Simulation summary

trigonal N$_2$NbRu [P3m1], pressure: 9 GPa
functional: PBE
cell volume per atom: 12 A^3/atom

Ga$_2$SSe, 2D sheet, ε$_{biax}$ = +0.5% in plane
functional: LDA
remark: doubtful
conduction band minimum below the vacuum level: 4.1 eV

Zr3Al [Pm-3n]
functional: PBEsol
cell volume per atom: 21 A^3/atom
experiment: Zr3Al (Pm-3m): volume = 21.18 Å³/atom (diffraction)

NiSnSe [P213], -2% biaxial strain in the (111) plane
functional: PBE
cell volume per atom: 19 A^3/atom

cubic Ge$_3$P$_4$ [Fd$\bar{3}$m]
functional: PET-OMAD-S (machine-learned potential)
bulk modulus: 86 GPa

cubic Cd$_3$S$_4$Zn [P$\bar{4}$3m], [001]–[110] shear strain: +1.5%
functional: PBEsol+SOC
theoretical electronic band gap: 1.2 eV

cubic NiRh$_2$Sn [Fm$\bar{3}$m]
functional: rSCAN
cell volume per atom: 15 A^3/atom
experiment: volume = 14.44 Å³/atom (diffraction)

In3GaS4 [Cmmm], on the lattice of In3GaSe4
functional: r²SCAN
near-Fermi-level density of states (DOS, window half-width ≈ 0.2 eV): 0.267 states/eV per atom